crystal	space group	system	theory	remark	result	expt.
Ca$_2$NiAu$_3$Ga$_4$	P$\bar{4}$m2, no. 115	-	r2SCAN	-	average DOS within approximately ±0.2 eV of the Fermi level 0.426 states/eV per atom	-
Ba$_2$Ni$_3$PdP$_8$	P$\bar{4}$m2, no. 115	-	HSE06	-	average DOS within approximately ±0.4 eV of the Fermi level 0.262 states/eV per atom	-
NiAs-type PtSn	P63/mmc	+1.2% shear strain between [11-20] and [1-100]	PBEsol	-	average DOS within approximately ±0.2 eV of the Fermi level 0.367 states/eV per atom; mean Fermi velocity ⟨v$_F$⟩ 9.673 10⁵ m/s; ΔE vs. the undeformed cell 0.180 meV atom⁻¹; τ 0.261 GPa	-
Ca$_3$Ag$_2$AsP$_3$	Cm, no. 8	-	LDA	-	formation enthalpy -0.75 eV per atom	-
SbGaSeTe$_2$	R3m, no. 160	P = 1 GPa	r²SCAN+rVV10	-	cell volume per atom 27.5 Å³/atom	-
CsUTiTe$_5$	Pmma, no. 51	+1.6% isotropic strain within the (001) plane	PBEsol	-	calculated energy gap 0.00 eV	-
Hf2ZrGeSe8	Cmmm	-	SevenNet-l3i5 (machine-learned potential)	-	formation enthalpy -0.90 eV per atom	-
Cd$_3$PbS$_3$Se	P4/mmm, no. 123	-	sX-LDA	-	calculated energy gap 0.00 eV	-
Ti6Si2BC	C2/m	+2% biaxial strain in the (001) plane	MACE-MPA-0 (machine-learned potential)	-	cell volume per atom 14.0 Å³/atom	-
NaAgCrO$_4$	I$\bar{4}$, no. 82	-	PBEsol	doubtful	hole eff. mass (directional harmonic avg.) 7.740 m_0	-
K$_2$NaUCl$_6$	Fm$\bar{3}$m, no. 225	-	CAM-B3LYP	-	calculated energy gap 5.09 eV	-
CI$_4$	I$\bar{4}$2m, no. 121	-	HSE06+D3	-	unit-cell parameter a 6.452 Å; cell length c 9.773 Å; volumetric mass density 4.242 g/cm3; mean nearest-neighbor separation 2.151 Å; minimum first-shell distance around I 2.151 Å; longest I–X distance (X = first-shell neighbor) 2.151 Å	a = 6.409, c = 9.558 Å; CI4 (cubic): density 4.34 g/cm³ (293 K)